C4H8Br2O2Zn (P21/c): theory against experiment

Volume
- measured: 12.25 Å³/atom (150 K, diffraction)
- calculated, r²SCAN+rVV10: 11.84 Å³/atom